{"compound": "PrZn2Ge2", "space_group": "I4/mmm", "method": "r2SCAN", "shear modulus of elasticity [GPa]": 18, "elastic modulus [GPa]": 51}
{"compound": "RbGdZnO₃", "space_group": "Cmcm, #63", "method": "HSE06, on the structure from r²SCAN", "electronic dielectric constant": 3.18}
{"compound": "Cs₂P₂S₆", "space_group": "Immm, #71", "method": "r²SCAN+rVV10", "ΔH_f [eV/atom]": -0.85}
{"compound": "SrMgCr(PO₄)₂", "space_group": "P-1, #2", "method": "r²SCAN+U", "remark": "without scattering by spins", "BTE-calculated LTC along the a axis at room temperature using r2SCAN+U [W/mK]": 1.84, "lattice contribution to the thermal conductivity along b at room temperature (Peierls–Boltzmann equation, r2SCAN with a Hubbard U correction) [W/mK]": 2.18, "κ_ph ∥ c (300 K, BTE, r2SCAN with Hubbard U) [W/mK]": 1.77, "largest eigenvalue of κ_lat (r2SCAN+U, phonon BTE, T = 300 K) [W/mK]": 2.38, "directionally averaged isotopically pure lattice thermal conductivity κ_lat at room temperature from the Boltzmann transport equation with r²SCAN+U [W/mK]": 1.90}
{"compound": "KNaMg₂Si₄O₁₀F₂", "space_group": "C2/m, #12", "system": "(001) face", "method": "PBEsol", "ionization potential (IP) [eV]": 5.99}
{"compound": "ZnBeSe₂", "space_group": "I-42d, #122", "method": "derived from AMSET without the carriers' screening of phonons (r²SCAN's bands fitted to HSE06's, with spin-orbit coupling), and from the phonons' Boltzmann equation (r²SCAN+rVV10)", "n-type zT_max at 900 K with κ_lat extrapolated from 300 K": 0.272}
{"compound": "CdI2-type cobalt dioxide", "method": "Boltzmann equation in r²SCAN+U+rVV10", "coherence fraction κ_C/κ_L at room temperature (r2SCAN+U, BTE) [%]": 0.06, "r2SCAN+U BTE mode-averaged phonon linewidth normalized by frequency at room temperature [%]": 0.30}
{"compound": "TbCu₂Al₃", "space_group": "P6/mmm, #191", "method": "r2SCAN", "cell volume per atom [Å³/atom]": 16.4}
{"compound": "InAlO₂", "space_group": "R-3m, #166", "method": "r²SCAN+rVV10", "bulk modulus B_0 [GPa]": 172}
{"compound": "CaNiAs₂O₇", "space_group": "P-1, #2", "system": "temperature: 300", "method": "HSE06", "4-phonon scattering normalised by total scattering for heat-transporting modes at room temperature (phonon Boltzmann equation, HSE06 hybrid DFT) [%]": 15.0, "phonon mean free path at 50% cumulative lattice thermal conductivity at room temperature (BTE, HSE06) [nm]": 10.9}
{"compound": "Ba3MgIr2O9", "space_group": "P63/mmc", "method": "r2SCAN", "magnetic moment per atom [Bohr magnetons per atom]": 0.00}
{"compound": "La₄Ir", "space_group": "I4₁/amd, #141", "method": "r²SCAN, from the optical spectrum", "Drude plasma frequency [eV]": 3.03}
{"compound": "Th₂Rh₂Pb", "space_group": "P4/mbm, #127", "method": "r2SCAN", "ρ [g/cm³]": 12.49, "energy relative to competing phases [meV per atom]": -28, "cohesive energy per atom [eV/atom]": 5.99, "DOS at the Fermi level [per eV per atom]": 0.62}
{"compound": "Ca₃(PO₄)₂ (tricalcium phosphate)", "space_group": "R-3m, #166", "method": "r2SCAN", "computed lowest direct bandgap [eV]": 6.30}
{"compound": "Ni₆GeO₈", "space_group": "Fm-3m, #225", "method": "r²SCAN+U", "computed lowest direct bandgap [eV]": 3.91}
{"compound": "Ba₃Ag₃Zn", "space_group": "C2/m, #12", "method": "r2SCAN", "bulk modulus B_0 [GPa]": 26}
{"compound": "BiInO₄", "space_group": "Cmmm, #65", "method": "HSE06", "ΔH_f [eV/atom]": -1.09}
{"compound": "KSmS₂", "space_group": "R-3m, #166", "method": "PBEsol, with HSE06's band energies", "percentage of n-type resistivity due to acoustic-phonon scattering, rounded to the nearest 5% [%]": 0.00, "electron momentum relaxation time [fs]": 11, "electron mobility μ_e along the most favorable axis, from full electron–phonon matrix elements [cm²/(V s)]": 36, "absolute value of the Seebeck coefficient S at n = 10¹⁸ cm⁻³ (n-type, same model) [μV/K]": 490, "HSE06 electron DOS effective mass [mₑ]": 1.38, "basal-plane electron mobility (tetragonal, trigonal or hexagonal crystal) [cm²/(V s)]": 36}
{"compound": "Y₂CrO₆", "space_group": "I-42m, #121", "method": "r2SCAN", "ΔH_f [eV/atom]": -3.00}
{"compound": "B4 magnesium selenide", "method": "r²SCAN+rVV10", "shear modulus of elasticity [GPa]": 17, "elastic modulus [GPa]": 45}
{"compound": "spinel nickel germanate", "method": "Meep, on r²SCAN+U with the gap of HSE06", "polarization contrast ratio of the wire grid at a wavelength of 193 nm [dB]": 20.5, "wire grid polariser transmission at 193 nm [%]": 37}
{"compound": "Y3C2", "space_group": "P-3m1", "method": "r²SCAN+rVV10", "cell volume per atom [Å³/atom]": 21.0}
{"compound": "BaZnOTe", "space_group": "Cmcm", "method": "r2SCAN", "ρ [g/cm³]": 6.08, "energy relative to competing phases [meV per atom]": 92, "cohesive energy per atom [eV/atom]": 3.94}
{"compound": "Hf2GaN", "space_group": "P63/mmc", "method": "r²SCAN, from the Fermi surface", "mean free-carrier plasma frequency ω_pl [eV]": 4.38}
{"compound": "Ag₂HgSiSe₂S₂", "space_group": "P1, #1", "method": "r²SCAN+rVV10", "computed bandgap [eV]": 1.26}
{"compound": "CaNiIn₂", "space_group": "Cmcm, #63", "method": "r2SCAN", "line resistivity at 8 nm linewidth and 300 K (square cross-section, r2SCAN with any spin-orbit coupling correction) [μΩ-cm]": 21.6, "Drude momentum relaxation time of electrons at room temperature in r2SCAN, with any spin-orbit coupling correction included [fs]": 15.2, "electrical resistivity due to phonon scattering at 77 K in the Ziman approximation, using r2SCAN with any correction for spin-orbit interaction [μΩ-cm]": 2.75, "plasma frequency ω_p (r²SCAN, with any spin-orbit correction) [eV]": 4.65, "r2SCAN phonon-limited temperature coefficient of resistivity α at room temperature with any correction for spin-orbit coupling [% per K]": 0.351, "resistivity anisotropy ρ_max/ρ_min (r2SCAN, with any spin-orbit correction)": 2.41}
{"compound": "Cd2SnO4", "space_group": "Pbam", "method": "r²SCANh", "computed lowest direct bandgap [eV]": 2.00, "ρ [g/cm³]": 7.70, "energy relative to competing phases [meV per atom]": -15}
{"compound": "Ca₂AuTaO₆", "space_group": "P2₁/m, #11", "method": "G₀W₀@r²SCAN, before the exciton", "computed QP gap E_g (G₀W₀, no e–h interaction) [eV]": 3.08}
{"compound": "CaIn₂P₂", "space_group": "P6₃/mmc, #194", "system": "bands: hse06, direction: fastest, kelvin: 300, field: 100, length: 50, height: 0.8", "method": "ensemble Monte Carlo (on r²SCAN's valleys corrected by HSE06, with an input set by hand)", "remark": "with an input chosen by hand", "Monte Carlo electron mobility along the field [cm²/(V s)]": 530}
{"compound": "AgIn2SbTe2", "space_group": "I-4m2", "system": "(001) surface", "method": "r2SCAN", "ionization potential (IP) [eV]": 5.05}
{"compound": "ZrGa₂", "space_group": "Cmmm, #65", "experiment": "volume 17.69 Å³/atom (diffraction)", "method": "r2SCAN", "cell volume per atom [Å³/atom]": 17.7}
{"compound": "BaSrCe2O6", "space_group": "P21/m", "method": "r2SCAN", "bulk modulus B_0 [GPa]": 121}